{"formula": "InBP2", "sg": "Pmc21", "xc": "HSE06", "calculated smallest direct gap [eV]": 1.015}
{"formula": "Rb2AuAgTe2", "sg": "C2/m", "xc": "PBEsol", "calculated smallest direct gap [eV]": 1.514}
{"formula": "strontium arsenide", "sg": "P-3m1, no. 164", "case": "in the Sr3P2 lattice", "xc": "PBEsol", "calculated smallest direct gap [eV]": 0.965}
{"formula": "AgBi3O6", "sg": "P2/m", "xc": "HSE06", "calculated smallest direct gap [eV]": 1.694}
{"formula": "Zr2Pt2GaSb", "sg": "I-42d, no. 122", "case": "+2.4% uniaxial strain parallel to [110]", "xc": "PBEsol", "calculated smallest direct gap [eV]": 0.972}
{"formula": "ordered ZnS0.4Te0.6", "sg": "I-4m2, no. 119", "xc": "HISS", "calculated smallest direct gap [eV]": 2.542}
{"formula": "YGaAl3N5", "sg": "Imm2", "case": "+1.5% biaxial strain in the (100) plane, other dimensions held", "xc": "PBE0", "calculated smallest direct gap [eV]": 3.945}
{"formula": "Cs3LaY2S6", "sg": "Cm, no. 8", "case": "in the Cs3LaSc2S6 lattice", "xc": "DD-r²SCANH", "calculated smallest direct gap [eV]": 4.219}
{"formula": "Mg3CdS4", "sg": "Cmmm", "xc": "HSEsol", "calculated smallest direct gap [eV]": 2.589}
{"formula": "CaY2SnO6", "sg": "R3, no. 146", "case": "+4.5% biaxial strain in (10-10), no Poisson relaxation", "xc": "evGW0@r²SCAN", "calculated smallest direct gap [eV]": 5.313}
{"formula": "monocalcium aluminate", "sg": "P21/m, no. 11", "xc": "r²SCAN+D3(BJ)", "calculated smallest direct gap [eV]": 5.968}
{"formula": "SbS2", "sg": "C2/m, no. 12", "case": "(001) plane strained biaxially by -0.5%", "xc": "LDA", "calculated smallest direct gap [eV]": 0.304}
{"formula": "Bi3SbS3Te3", "sg": "Pm, no. 6", "case": "[010] axis strained by -2.4%, remaining dimensions unchanged", "xc": "HSE06+D3(BJ)", "calculated smallest direct gap [eV]": 0.828}
{"formula": "ordered Mg0.8Hg0.2S0.2Te0.8", "sg": "R3m, no. 160", "xc": "HSE12", "calculated smallest direct gap [eV]": 1.735}
{"formula": "SrNa2SiTe4", "sg": "I222, no. 23", "case": "in the SrAg2SiTe4 lattice", "xc": "r2SCAN", "calculated smallest direct gap [eV]": 1.195}
{"formula": "gallium(II) sulfide", "sg": "R-3m, no. 166", "case": "-0.5% uniaxial strain parallel to [0001]", "xc": "evGW@r²SCAN", "calculated smallest direct gap [eV]": 3.245, "observed": "GaS (3-layer polytype, R-3m): band gap = 2.55 eV (film, room-temperature photoluminescence)"}
{"formula": "Y5InN6", "sg": "P2/m, no. 10", "case": "(010) plane strained biaxially by +0.8%", "xc": "HSE06", "calculated smallest direct gap [eV]": 1.619, "energy relative to the unstrained cell [meV/atom]": 2.089, "mean in-plane stress, positive in tension [GPa]": 2.912}
{"formula": "NaHgSbSe4", "sg": "I-4", "xc": "r2SCAN", "calculated smallest direct gap [eV]": 1.564}
{"formula": "wurtzite CdTe", "sg": "P63mc", "case": "+1% uniaxial strain along [0001]", "xc": "SCAN", "calculated smallest direct gap [eV]": 0.968, "observed": "CdTe (P63mc): band gap = 1.47 eV (film, UV-Vis absorption)"}
{"formula": "ordered Ca2AuAs0.5P0.5", "sg": "P2/m, no. 10", "xc": "r²SCAN+D3(BJ)-ATM", "calculated smallest direct gap [eV]": 0.251}
{"formula": "Ge7Si", "sg": "Cm", "case": "+4.5% shear strain between [100] and [010]", "xc": "HSE06", "calculated smallest direct gap [eV]": 0.711, "energy relative to the unstrained cell [meV/atom]": 6.845, "shear stress [GPa]": 2.159}
{"formula": "TiSiC2", "sg": "P3m1, no. 156", "case": "at p = 12 GPa", "xc": "DD-r²SCANH", "calculated smallest direct gap [eV]": 1.495}
{"formula": "BaCu2GeS4", "sg": "P3121, no. 152", "case": "(0001) plane strained biaxially by -0.8%", "xc": "HSE06", "calculated smallest direct gap [eV]": 2.444, "observed": "unstrained BaCu2GeS4 (P3121): band gap = 2.49 eV (UV-vis diffuse reflectance)"}
{"formula": "strontium hexafluorotitanate", "sg": "Fm-3m, no. 225", "case": "in the SrGeF6 lattice", "xc": "r2SCAN", "calculated smallest direct gap [eV]": 5.603}